{"formula": "C₈H₁₀", "sg": "P2₁/c, monoclinic", "xc": "DFT-LDA", "calculated minimum vertical band gap [eV]": 4.313}
{"formula": "LaPd₅", "sg": "F4̄3m, cubic", "xc": "r2SCAN+SOC", "density of states within about 0.2 eV of the Fermi energy [states/eV per atom]": 0.819}
{"formula": "Ti4AlN3", "sg": "P63/mmc", "case": "-1.2% biaxial strain in the (0001) plane", "experiment": "unstrained Ti4AlN3 (P63/mmc): a = 2.988, c = 23.372 Å (Rietveld refinement of neutron and X-ray powder diffraction); unstrained Ti4AlN3 (hexagonal, P63/mmc): density 4.77 g/cm³ (calculated from lattice parameters)", "xc": "DFT (PBEsol)", "a [Å]": 2.930, "lattice parameter c [Å]": 23.42, "mass per unit volume [g/cc]": 4.968, "mean nearest-neighbour (NN) spacing [Å]": 2.155, "shortest center-to-vertex distance in the N coordination polyhedron [Å]": 2.040, "longest N–neighbour distance in the first coordination sphere [Å]": 2.109}
{"formula": "Ba₂RuS₆Sr", "sg": "I4/m, tetragonal", "case": "at 1.5 GPa", "xc": "DFT (PBEsol)", "magnetization M [μB per atom]": 0.01}
{"formula": "1T-VSe2", "sg": "P-3m1", "case": "at 0.5 GPa", "xc": "MS-PBEl", "magnetization M [μB per atom]": 0.36}
{"formula": "Ca₄O₁₀Ti₃", "sg": "I4/mmm, tetragonal", "xc": "N12", "average electron effective mass [m_0]": 0.63}
{"formula": "InSSc₂", "sg": "P6₃/mmc, hexagonal", "xc": "PET-OMat-S (machine-learned potential)", "G_Hill [GPa]": 33.57, "VRH-averaged elastic modulus E [GPa]": 87.07, "elastic modulus C11 [GPa]": 103.0, "elastic modulus C12 [GPa]": 49.82, "elastic modulus C13 [GPa]": 55.05, "elastic modulus C33 [GPa]": 120.5}
{"formula": "MoO₆TaTi", "sg": "P3̄1c, trigonal", "case": "uniaxial strain ε = +3% along [112̄0]", "xc": "HSE06 hybrid DFT", "magnetization M [μB per atom]": 0.33}